C2H8Ag2ClN5O3S2 (P-1): calculated and measured properties

### Volume
| source | value | notes |
|---|---|---|
| r2SCAN+rVV10 | 11.71 Å³/atom | calculated |
| measured | 12.23 Å³/atom | 173 K, diffraction |